At the PET-OMat-S+D3(BJ) (machine-learned potential) level, rhombohedral sodium niobium oxide (R3c, no. 161) shows a volume of 12.2 Å³ per atom. Experimentally, it has a volume of 11.93 Å³/atom (84 K, diffraction). According to r2SCAN meta-GGA, orthorhombic AsCuPtS2 (Cmc21, no. 36) (-1.2% uniaxial strain along [010]) (remark: doubtful) has a density of states within about 0.2 eV of the Fermi level of 0.064 states/eV per atom. At the HSEsol level, monoclinic EuO2Sr (P2/m, no. 10) (+3.6% uniaxial strain along [001], other dimensions held) shows a net magnetic moment of 1.75 μB per atom. According to DFT (PBEsol), Nb2Si3C5 (R3m) (at 6 GPa) has a density of states within about 0.2 eV of the Fermi level of 0.243 states/eV per atom. At the DFT-LDA level, tetragonal calcium acetylide (I4/mmm, no. 139) shows a formation energy of 0.10 eV per atom. When it is measured, the formation enthalpy is -0.214 eV/atom (tetragonal). At the DFT-LDA level, trigonal Al6As5P (P3m1, no. 156) shows a volume of 22.0 Å³ per atom. At the PET-MAD-S 1.6 (machine-learned potential) level, monoclinic Al3GaIn2P6 (Cm, no. 8) shows a lowest optical phonon at the zone centre (negative if imaginary) of 60.73 cm⁻¹. According to r2SCAN meta-GGA, Zr2CSn MAX phase (P63/mmc) (+0.75% biaxial strain in the (0001) plane) has a volume of 18.3 Å³ per atom. According to r2SCAN meta-GGA, tetragonal barium titanium oxide (P4mm, no. 99) has a volume of 12.9 Å³ per atom. When it is measured, the volume is 12.86 Å³/atom (diffraction). At the DFT (PBE) level, monoclinic CGeSn2 (Pm, no. 6) shows a density of 6.197 g/cm³, a mean distance to the nearest neighbour of 2.197 Å, a lattice constant a of 6.812 Å, a lattice constant b of 3.394 Å, a lattice constant c of 15.06 Å and a β of the conventional cell of 97.45 °. According to r2SCAN meta-GGA, orthorhombic B2MnV (Amm2, no. 38) (remark: doubtful: it includes the strain energy of another functional's geometry) has a formation energy of -0.64 eV per atom. According to DFT-LDA, inverse perovskite Ba3PbO (Pm-3m) has a formation energy of -1.69 eV per atom. According to HSE06 hybrid DFT, a nanosheet of Ba3O4Sn (on the lattice of Sr3SnO4) (remark: doubtful) has an electron affinity of 2.72 eV. At the DFT (PBEsol) level, monoclinic O6Si2Ti (C2, no. 5) (+2% biaxial strain in the (100) plane) (remark: without LO-TO splitting) shows a highest zone-center phonon frequency of 1111 cm⁻¹. According to EAM (force field), Fe6PtPd5 (P4/mmm) has a bulk modulus of 180 GPa. At the SevenNet-0 (machine-learned potential) level, Hg6Se5Te (P3m1) shows a bulk modulus of 40 GPa. At the r2SCAN meta-GGA level, rhombohedral Ca3NiO6Rh (R-3c, no. 167) shows a net magnetic moment of 0.09 μB per atom. At the PBE+D3(BJ) level, orthorhombic MoNbSe8W2 (Imm2, no. 44) (+2.25% biaxial strain in the (010) plane) shows a volume of 20.8 Å³ per atom. At the PET-OMat-S (machine-learned potential) level, orthorhombic BCoFe (Amm2, no. 38) (remark: without LO-TO splitting) shows a highest zone-center phonon frequency of 532 cm⁻¹. According to r2SCAN meta-GGA, orthorhombic MoTaTiW (Pmmn, no. 59) (-3% uniaxial strain along [100]) has a density of states within about 0.2 eV of the Fermi level of 0.955 states/eV per atom, an energy relative to the unstrained cell of 10.24 meV/atom and a uniaxial stress, positive in tension of -6.878 GPa. At the DFT (PBE) level, CoPtSi4 (R-3m) shows a volume of 14.5 Å³ per atom. At the DFT (PBEsol) level, cubic Cd2SeTe (F-43m, no. 216) shows a volume of 31.2 Å³ per atom. At the PET-OMat-S (machine-learned potential) level, GaVC2 (P63mc) shows a volume of 12.1 Å³ per atom. At the DFT-LDA level, tetragonal Al5CoMoTi (P4/mmm, no. 123) (+0.5% uniaxial strain along [100]) shows a computed band gap of 0.00 eV. According to DFT (PBEsol), rhombohedral Li2O6SbTa (R3, no. 146) (-1.2% biaxial strain in the (11-20) plane) has a volume of 10.3 Å³ per atom. According to DFT (PBEsol), W2GeSiTe8 (Pmmm) has a density of states within about 0.4 eV of the Fermi level of 0.849 states/eV per atom. According to DFT (PBE), hexagonal MnNi3Zr2 (P63/mmc, no. 194) has a computed gap between filled and empty bands at the mesh's k-points, which can be wider than the band gap (0 if under 0.1 eV) of 0.00 eV. According to DFT (PBEsol), WC-type niobium mononitride (remark: without LO-TO splitting) has a highest zone-center phonon frequency of 548 cm⁻¹. At the DFT (PBE) level, hexagonal close-packed tantalum metal shows a density of states within about 0.2 eV of the Fermi level of 1.235 states/eV per atom and a mean Fermi velocity of 5.149 10⁵ m/s. At the DFT (PBE) level, monoclinic B4CoFe3 (Pm, no. 6) (-1% uniaxial strain along [001]) shows a longest distance from B to its first shell of neighbours of 1.810 Å and a mean transverse strain of 0.326 %. At the PW91 level, tetragonal Co2CuNi (I4/mmm, no. 139) shows a net magnetic moment of 0.95 μB per atom. According to DFT-LDA, antifluorite magnesium germanide (Fm-3m, no. 225) (remark: doubtful: the gap is so narrow that the bands may be crossed or inverted) has a computed smallest direct gap of 0.987 eV. Experiment gives Mg2Ge (Fm-3m) a smallest direct gap of 1.64 eV.